First-principles data

CuCd2InS4 in Pmn21 by hybrid DFT (HSE06) => calculated minimum direct band gap 1.53 eV, calculated E_g^SOC 1.52 eV
triclinic Pb2Se5 (lead selenide) in P1, #1 by hybrid DFT (HSE06) => calculated minimum direct band gap 0.96 eV
LaCO in C2/m by hybrid DFT (HSE06) => calculated minimum direct band gap 4.49 eV, theoretical density 5.38 g/cm^3, ΔE vs. competing phases 46 meV/atom
HfZr2N4 in Pnma by hybrid DFT (HSE06) => calculated minimum direct band gap 0.53 eV, calculated E_g^SOC 0.52 eV
hexagonal LuYO3 (lutetium yttrium oxide) in P63/mmc, #194 by hybrid DFT (HSE06) => calculated minimum direct band gap 4.81 eV
tetragonal Ga2GeTe in I-42d, #122 by hybrid DFT (HSE06) => calculated minimum direct band gap 1.12 eV
AgMg2GaTe4 in I-42m by hybrid DFT (HSE06) => calculated minimum direct band gap 2.13 eV
trigonal ordered KTe0.5S1.5 in P-3, #147 by hybrid DFT (HSE06) => calculated minimum direct band gap 3.62 eV
orthorhombic BaTeS3 in Pnma, #62 by r²SCAN+rVV10 => calculated minimum direct band gap 2.35 eV
SmScO3 in Ibca by hybrid DFT (HSE06) (remark: 4f levels left out) => calculated minimum direct band gap 5.18 eV, calculated E_g^SOC 5.13 eV; vs measured: SmScO3 (Pnma): band gap 5.55 eV (film, ellipsometry)
α-Bi2Mg3 by hybrid DFT (HSE06) => calculated minimum direct band gap 0.32 eV, calculated E_g^SOC 0.00 eV; vs measured: Bi2Mg3 (amorphous): optical gap 0.26 eV (film, 85 K, as deposited, unannealed, optical absorption)
orthorhombic Sr2GeO4 in Pna21, #33 by hybrid DFT (HSE06) => calculated minimum direct band gap 5.44 eV, theoretical density 4.93 g/cm^3, ΔE vs. competing phases -44 meV/atom
Ra2Ta2O7 in Cmcm by hybrid DFT (HSE06) => calculated minimum direct band gap 4.52 eV, calculated E_g^SOC 4.42 eV, theoretical density 9.16 g/cm^3, ΔE vs. competing phases 30 meV/atom
monoclinic GeSi2O6 in C2/c, #15 by DFT-PBEsol => calculated minimum direct band gap 4.80 eV
orthorhombic GaAsO4 in Cmmm, #65 by hybrid DFT (HSE06) => calculated minimum direct band gap 2.82 eV, calculated E_g^SOC 2.82 eV
AgAl3As2Se2 in P-4m2 by hybrid DFT (HSE06) => calculated minimum direct band gap 2.06 eV, calculated E_g^SOC 1.99 eV, theoretical density 4.31 g/cm^3, ΔE vs. competing phases 18 meV/atom
monoclinic MnH2P2O7 in C2/c, #15 by r²SCAN+U => calculated minimum direct band gap 4.73 eV
orthorhombic Si2N3H in Cmc21, #36 by hybrid DFT (HSE06) => calculated minimum direct band gap 6.90 eV
monoclinic Ca6Ge2O in P21/c, #14 by hybrid DFT (HSE06) => calculated minimum direct band gap 1.16 eV
cubic La2Sn2O7 (lanthanum tin oxide) in Fd-3m, #227 by hybrid DFT (HSE06) => calculated minimum direct band gap 4.48 eV, theoretical density 6.80 g/cm^3, ΔE vs. competing phases -112 meV/atom; vs measured: band gap 4.3 eV (pyrochlore)
NaCaAsO4 in Cmcm by hybrid DFT (HSE06) => calculated minimum direct band gap 5.50 eV
tetragonal RbYS4 (rubidium yttrium sulfide) in P4/nbm, #125 by hybrid DFT (HSE06) => calculated minimum direct band gap 2.41 eV, calculated E_g^SOC 2.01 eV
Ag2GeSe2S in Cmc21 by hybrid DFT (HSE06) => calculated minimum direct band gap 1.35 eV, calculated E_g^SOC 1.05 eV
MgV3O6 in P1 by r²SCAN+U => calculated minimum direct band gap 0.63 eV
orthorhombic MoY2Te3O12 in Pnma, #62 by r²SCAN+rVV10 => calculated minimum direct band gap 3.18 eV
orthorhombic Ca2CdAs2 (calcium cadmium arsenide) in Cmc21, #36 by HSE06+D3 => calculated minimum direct band gap 1.60 eV, calculated E_g^SOC 1.43 eV, theoretical density 4.79 g/cm^3, ΔE vs. competing phases -40 meV/atom; vs measured: band gap 1.0 eV (UV/vis absorption)
monoclinic BaPbO2 (barium lead oxide) in C2/c, #15 by hybrid DFT (HSE06) => calculated minimum direct band gap 2.65 eV
orthorhombic Ba4Ga6O13 (barium gallium oxide) in Iba2, #45 by HSEsol => calculated minimum direct band gap 4.49 eV, theoretical density 5.62 g/cm^3, ΔE vs. competing phases 117 meV/atom
rhombohedral CaTiB2O6 in R-3, #148 by hybrid DFT (HSE06) => calculated minimum direct band gap 4.97 eV, theoretical density 3.26 g/cm^3, ΔE vs. competing phases 16 meV/atom
tetragonal MgHg4In2Te8 (magnesium mercury indium telluride) in I-4m2, #119 by hybrid DFT (HSE06) => calculated minimum direct band gap 1.16 eV
tetragonal Pb6BAs5O20 in P-4, #81 by DFT (r2SCAN) => calculated minimum direct band gap 3.73 eV
hexagonal GaZn2O2N in P63mc, #186 by hybrid DFT (HSE06) => calculated minimum direct band gap 2.46 eV, calculated E_g^SOC 2.45 eV, theoretical density 5.82 g/cm^3, ΔE vs. competing phases 4 meV/atom